{"compound": "Ti2ZrCN2", "space_group": "I4/mmm", "system": "-3% biaxial strain in the (110) plane", "method": "DFT-PBEsol", "density of states within about 0.2 eV of the Fermi energy [states/eV per atom]": 0.354, "energy relative to the unstrained structure [meV/atom]": 43.05, "direction-averaged in-plane stress σip (positive for tension) [GPa]": -23.35}
{"compound": "TaSi₄CGe₄", "space_group": "Imm2, orthorhombic", "method": "r2SCAN+rVV10", "density of states within about 0.2 eV of the Fermi energy [states/eV per atom]": 0.381}
{"compound": "WMo₃", "space_group": "P2/m, monoclinic", "method": "DFT-PBE", "density of states within about 0.2 eV of the Fermi energy [states/eV per atom]": 0.569, "mean carrier speed at the Fermi energy [10⁵ m/s]": 7.107}
{"compound": "PdNiGeSi", "space_group": "Pmn2₁, orthorhombic", "method": "DFT-PBEsol", "density of states within about 0.2 eV of the Fermi energy [states/eV per atom]": 0.259}
{"compound": "AgCu2Sn", "space_group": "Pmn21", "system": "+1% biaxial strain in the (001) plane", "method": "DFT-PBEsol", "density of states within about 0.2 eV of the Fermi energy [states/eV per atom]": 0.285, "direction-averaged in-plane stress σip (positive for tension) [GPa]": 1.681}
{"compound": "PdFe", "space_group": "P4/mmm, tetragonal", "system": "on the lattice of NiFe", "method": "DFT-r2SCAN", "density of states within about 0.2 eV of the Fermi energy [states/eV per atom]": 0.410, "mean carrier speed at the Fermi energy [10⁵ m/s]": 6.919, "degree of spin polarisation around EF [%]": -43.53, "highest spin magnetic moment among all atomic sites [μB]": 2.842, "lab value": "unstrained PdFe (alloy, Fm-3m): ordered moment 2.95 μB (for Fe, neutron diffuse scattering)"}
{"compound": "PbSi₃CGe₃", "space_group": "R3m, rhombohedral", "system": "on the lattice of SnSi3CGe3", "method": "DFT-r2SCAN", "density of states within about 0.2 eV of the Fermi energy [states/eV per atom]": 0.123}
{"compound": "TiIn", "space_group": "P4/mmm, tetragonal", "system": "on the lattice of TiAl", "method": "DFT-PBE", "density of states within about 0.2 eV of the Fermi energy [states/eV per atom]": 0.708, "mean carrier speed at the Fermi energy [10⁵ m/s]": 3.913}